Computed values

crystal; space group; case; theory; remark; result; lab value
TiNbRu4Al2; P4/mmm; -; vdW-DF; -; DOS near E_F (about ±0.2 eV) 0.655 states/eV per atom; -
CuSnO2; Imma; lattice fixed to that of CdSnO2; PBE+D3(BJ); -; net magnetization 0.2 μ_B/atom; -
2H-SiC; -; under biaxial strain of +1.5% in the (0001) plane; PET-OMat-S (machine-learned potential); -; wavenumber of the lowest-lying optical phonon at the Brillouin zone centre (negative if imaginary) 257.8 1/cm; -
TiNbO4; Cmmm; -; DFT-PBEsol; -; "lattice constant a 6.623 angstrom; lattice constant b 6.761 angstrom; c 2.953 angstrom; volumetric mass density 5.143 g/cm³; mean NN distance 1.981 angstrom"; -
TaMo2ReS8; Pmm2; under biaxial strain of -0.5% in the (010) plane; rev-vdW-DF2; -; "DOS near E_F (about ±0.4 eV) 0.422 states/eV per atom; total energy per atom referenced to zero strain 0.865 meV per atom; half-trace of the in-plane stress tensor (compression negative) -1.212 GPa"; -
ordered W0.75Mo0.25Se2; P-6m2; at 8 GPa; PBE+D3(BJ); -; "lattice constant a 3.204 angstrom; c 24.18 angstrom; volumetric mass density 9.884 g/cm³; mean NN distance 2.507 angstrom; shortest W–X distance (X in the first shell) 2.509 angstrom; longest W–neighbour distance in the first coordination sphere 2.510 angstrom"; -
tetragonal SnO; -; -; PBE+rVV10L; -; wavenumber of the lowest-lying optical phonon at the Brillouin zone centre (negative if imaginary) 109.8 1/cm; -
Ta2MoCo9; R3m; +0.8% biaxial strain in the (0001) plane; DFT-PBE; -; theoretical energy band gap 0.0 eV; -
CuO; P42/mmc; -; DFT (LDA); -; "DOS near E_F (about ±0.2 eV) 0.564 states/eV per atom; mean Fermi speed 2.936 10⁵ m/s"; -
ordered Sn1.5GeSi0.5N4; Pm; -; PBE0@PBE; -; theoretical minimum direct band gap 3.067 eV; -
Co2SiO5; Cmc2_1; -; PBE+U; -; V/N 11 Å³ per atom; -
ordered Sn0.125Si0.875; P-43m; under biaxial strain of -0.5% in the (001) plane; MS2; -; "total energy per atom referenced to zero strain 0.575 meV per atom; half-trace of the in-plane stress tensor (compression negative) -0.840 GPa"; -
Cu3SiTe; Pmmm; -; DFT-PBEsol; -; DOS near E_F (about ±0.2 eV) 0.508 states/eV per atom; -
Hf2TiSiO8; I-4m2; -; DFT-PBEsol; -; electron effective mass m* 1.67 m_e; -
bismuthinite (Bi2S3); -; under biaxial strain of +1.2% in the (001) plane; r2SCAN+D3(BJ); -; theoretical energy band gap 1.6 eV; unstrained Bi2S3 (orthorhombic, Pnma): band gap 1.3 eV
Pb4GeSeTe4; R3m; -; PBE0; -; theoretical minimum direct band gap 1.311 eV; -
MgScS2I; I-4m2; -; DFT (LDA); -; Debye temperature from elastic wave velocities 204.0 K; -
Ag7In5; Imm2; under uniaxial strain of +0.8% in the [100] direction; DFT-PBEsol; -; "DOS near E_F (about ±0.4 eV) 0.260 states/eV per atom; uniaxial stress σ (positive in tension) 0.551 GPa"; -
LiTl2Bi3Se6; C2/m; under biaxial strain of -0.75% in the (010) plane; PET-OMat-S (machine-learned potential); -; V/N 29 Å³ per atom; -
ZrCd2; I4/mmm; under biaxial strain of -3% in the (001) plane; PET-OMAD-S (machine-learned potential); -; "total energy per atom referenced to zero strain 6.064 meV per atom; half-trace of the in-plane stress tensor (compression negative) -1.925 GPa"; -
Al; Fm-3m; -; PET-OMat-S (machine-learned potential); -; compression modulus 76 GPa; bulk modulus 75 GPa (adiabatic)
hexagonal La2O3; -; -; DFT-PBEsol; -; V/N 16 Å³ per atom; La2O3 (Ia-3): volume 18.62 Å³/atom (diffraction)
CdHgBe2S4; P3m1; +1.5% uniaxial strain along [0001]; TASK; -; theoretical minimum direct band gap 1.813 eV; -
Ag4CuNiSn2; Pm; under biaxial strain of -2.4% in the (001) plane; DFT-PBE; -; "DOS near E_F (about ±0.2 eV) 0.388 states/eV per atom; total energy per atom referenced to zero strain 5.052 meV per atom; half-trace of the in-plane stress tensor (compression negative) -1.671 GPa"; -
InBSbAs; P3m1; -; PET-OMat-S (machine-learned potential); -; compression modulus 60 GPa; -
ordered MgSn0.5Ge0.5N2; Pc; under uniaxial strain of -1% in the [001] direction; PET-MAD-S 1.6 (machine-learned potential); -; V/N 13 Å³ per atom; -
Nb3Mo3C4; P4mm; at 7.5 GPa; DFT (r2SCAN); -; DOS near E_F (about ±0.2 eV) 0.456 states/eV per atom; -
PbSrHf2O6; Fm-3m; -; MACE-MPA-0 (machine-learned potential); without LO-TO splitting; highest phonon wavenumber at q = 0 (without LO–TO splitting) 808 1/cm; -
Zr10AlIn6Sn; P-31m; -; SevenNet-l3i5 (machine-learned potential); without LO-TO splitting; highest phonon wavenumber at q = 0 (without LO–TO splitting) 272 1/cm; -
Ag2Cu2Al3; I4mm; -; DFT (r2SCAN); -; "lattice constant a 3.175 angstrom; c 20.20 angstrom; volumetric mass density 6.911 g/cm³; mean NN distance 2.588 angstrom; shortest Cu–X distance (X in the first shell) 2.494 angstrom; longest Cu–neighbour distance in the first coordination sphere 2.797 angstrom"; -
TiTaSi2; P-6m2; -; DFT-PBEsol; -; wavenumber of the lowest-lying optical phonon at the Brillouin zone centre (negative if imaginary) 134.8 1/cm; -
In2GaPAs2; Imm2; -; vdW-DF-C09; -; V/N 26 Å³ per atom; -